As measured, unstrained RbBe2BO3F2 (R32) has a size of the birefringence of 0.078 (at 400 nm). PBE predicts that rhombohedral RbBe₂BO₃F₂ [R32] (fixed CsBe₂BO₃F₂ cell) has a lowest optical phonon frequency at Γ (imaginary shown as negative) of 56.95 cm^-1, a mean high-frequency relative permittivity of 2.116, an orientationally averaged refractive index in the long-wavelength limit of 1.455 and a refractive index difference ne − no of -0.078. PBEsol predicts that cubic ordered AlSb₀.₇₅P₀.₂₅ [P4̄3m] (+3% strain along the [111] axis, no transverse cell relaxation) has a lowest optical phonon frequency at Γ (imaginary shown as negative) of 69.04 cm^-1. PBEsol predicts that CuPt-ordered GaP₀.₅As₀.₅ has a lowest optical phonon frequency at Γ (imaginary shown as negative) of 67.39 cm^-1. r2SCAN gives cubic MnPd₂Ge [Fm3̄m] (fixed MnCo₂Ge cell) a lowest optical phonon frequency at Γ (imaginary shown as negative) of 201.3 cm^-1. PBE gives hexagonal ScH₂Cl [P6/mmm] a lowest optical phonon frequency at Γ (imaginary shown as negative) of 70.21 cm^-1. PBE predicts that tetragonal ordered Sn₀.₅Ge₀.₅Se₂ [P4̄2₁m] has a lowest optical phonon frequency at Γ (imaginary shown as negative) of -88.13 cm^-1. PBEsol gives monoclinic Na₂PbGeS₄ [C2/m] a lowest optical phonon frequency at Γ (imaginary shown as negative) of 61.96 cm^-1. MACE-MPA-0 (machine-learned potential) predicts that BaLaZn2Ge2 [P-6m2] has a lowest optical phonon frequency at Γ (imaginary shown as negative) of 63.87 cm^-1. PBE+D3(BJ) predicts that hexagonal B₂NP [P6̄m2] has a lowest optical phonon frequency at Γ (imaginary shown as negative) of -233.1 cm^-1. MEAM (force field) gives MnFe2 [P-3m1] a lowest optical phonon frequency at Γ (imaginary shown as negative) of 88.57 cm^-1. rev-vdW-DF2 predicts that L10 CoNi has a lowest optical phonon frequency at Γ (imaginary shown as negative) of 194.6 cm^-1. MEAM (force field) gives rhombohedral Co₃Cu₄ [R3̄m] a lowest optical phonon frequency at Γ (imaginary shown as negative) of 51.33 cm^-1. r2SCAN gives tetragonal NaZnAs [P4/nmm] a lowest optical phonon frequency at Γ (imaginary shown as negative) of 76.17 cm^-1. PET-OMAD-S (machine-learned potential) gives ZrTi3Si4 [Pmm2] a lowest optical phonon frequency at Γ (imaginary shown as negative) of 64.25 cm^-1. PET-OMat-S (machine-learned potential) gives GeTiCSn [Pmm2] a lowest optical phonon frequency at Γ (imaginary shown as negative) of 47.96 cm^-1. GFN1-xTB (tight binding) predicts that 2H-tungsten diselenide [P6₃/mmc] (biaxially strained by -2.4% in the (0001) plane) has a lowest optical phonon frequency at Γ (imaginary shown as negative) of 25.61 cm^-1. rev-vdW-DF2 predicts that beta-tin has a lowest optical phonon frequency at Γ (imaginary shown as negative) of 41.41 cm^-1. MACE-MPA-0 (machine-learned potential) predicts that rhombohedral alane [R3̄c] (biaxially strained by -0.8% in the (0001) plane) has a lowest optical phonon frequency at Γ (imaginary shown as negative) of 336.8 cm^-1. PET-OMat-S (machine-learned potential) gives tetragonal Pb₂FeHgO₄ [P4/mmm] a lowest optical phonon frequency at Γ (imaginary shown as negative) of -105.8 cm^-1. PET-OMAD-S (machine-learned potential) gives rhombohedral Sn₂C₃Si₃ [R3m] a lowest optical phonon frequency at Γ (imaginary shown as negative) of 28.61 cm^-1. PBE gives trigonal ordered CdSe₀.₅Te₀.₅ [P3m1] (biaxially strained by +0.75% in the (0001) plane) a lowest optical phonon frequency at Γ (imaginary shown as negative) of 31.12 cm^-1. PET-MAD-S 1.6+D3(BJ) (machine-learned potential) gives cubic cesium hexafluorostannate [Fm3̄m] a lowest optical phonon frequency at Γ (imaginary shown as negative) of 71.34 cm^-1. rev-vdW-DF2 predicts that hexagonal boron arsenide [P6₃/mmc] has a lowest optical phonon frequency at Γ (imaginary shown as negative) of 26.37 cm^-1. PBE predicts that Tl [P63/mmc] (+0.5% biaxial strain in the (0001) plane) (remark: doubtful: the k-mesh, or the interpolation on it, may be too coarse) has a lowest optical phonon frequency at Γ (imaginary shown as negative) of 30.86 cm^-1.